First-principles data

r2SCAN run on 2H-WS2 (P63/mmc) finished: calculated lowest direct band-gap energy E_dir = 1.791 eV [expt.: smallest direct gap = 1.97 eV (spectroscopic ellipsometry)]
HSE06 run on HgZnSe₂ (P3m1), +1.6% biaxial strain parallel to (101̄0), zero out-of-plane strain finished: calculated lowest direct band-gap energy E_dir = 0.634 eV
HSE06 run on Sc₃GaN₄ (P4/mmm) finished: calculated lowest direct band-gap energy E_dir = 1.230 eV
HSE06 run on Cd₄SSeTe₂ (Pm), under biaxial strain of -1.2% in the (001) plane finished: calculated lowest direct band-gap energy E_dir = 0.724 eV
PBEsol run on Ga₃Al₅N₈ (P3m1), P3m1 configuration, 12% heteroatomic pairs finished: calculated lowest direct band-gap energy E_dir = 2.651 eV
rev-vdW-DF2 run on 1T-HfS2 (P-3m1) finished: calculated lowest direct band-gap energy E_dir = 1.853 eV
WC run on CdSnF₆ (R3̄) finished: calculated lowest direct band-gap energy E_dir = 3.830 eV
HSE03 run on Sr₂ZrTiO₆ (P4/mmm), P = 4 GPa finished: calculated lowest direct band-gap energy E_dir = 3.505 eV
LDA run on Ti₂Si₃C₅ (R3m) finished: calculated lowest direct band-gap energy E_dir = 1.326 eV
HSE03 run on AlB₅As₆ (P6̄2m) finished: calculated lowest direct band-gap energy E_dir = 0.952 eV
HSE06 run on molybdenum disulphide (MoS₂), freestanding sheet, uniaxial strain of +0.8% in the sheet plane, transverse to the shortest primitive vector finished: calculated lowest direct band-gap energy E_dir = 2.113 eV
r2SCAN run on wurtzite ZnO (P63mc), +5.4% shear strain between [0001] and [11-20] finished: calculated lowest direct band-gap energy E_dir = 1.123 eV [expt.: unstrained ZnO (P63mc): band gap = 3.2 eV (bulk)]
PBE run on YLuAl₂O₆ (I4̄2m) finished: calculated lowest direct band-gap energy E_dir = 3.834 eV
GW (G₀W₀@PBEsol) run on AlBN₂ (P6̄m2), P = 2 GPa finished: calculated lowest direct band-gap energy E_dir = 3.641 eV
PBEsol run on tungsten diselenide (WSe₂), freestanding sheet finished: calculated lowest direct band-gap energy E_dir = 1.693 eV
PBEsol run on ScAlCO (P63mc) finished: calculated lowest direct band-gap energy E_dir = 2.293 eV
GLLB-SC run on CdI2-type tin diselenide finished: calculated lowest direct band-gap energy E_dir = 1.369 eV [expt.: smallest direct gap = 1.62 eV (CdI2 type (C6), direct transition, optical absorption)]
r2SCAN run on MoSeTe (P6₃mc) finished: calculated lowest direct band-gap energy E_dir = 1.379 eV
HSEsol run on OsPAs (Pmn21) finished: calculated lowest direct band-gap energy E_dir = 1.699 eV
HSE06 run on In₂GaAlP₄ (Cm), using the In₂GaAlAs₄ cell parameters finished: calculated lowest direct band-gap energy E_dir = 1.409 eV
HSE06@PBE run on WMoSe3Te (P3m1), +0.8% biaxial strain in the (0001) plane finished: calculated lowest direct band-gap energy E_dir = 1.430 eV
LDA (VWN) run on TiGe (F-43m) finished: calculated lowest direct band-gap energy E_dir = 0.206 eV
PBE run on M'-yttrium tantalate, ε_[010] = +1%, uniaxial finished: calculated lowest direct band-gap energy E_dir = 4.392 eV [expt.: unstrained YTaO4 (C2/c): band gap = 5.0 eV (transmittance)]
PBE+D3(BJ) run on Cd2SSe (P-4m2), +3% biaxial strain in the (110) plane finished: calculated lowest direct band-gap energy E_dir = 0.515 eV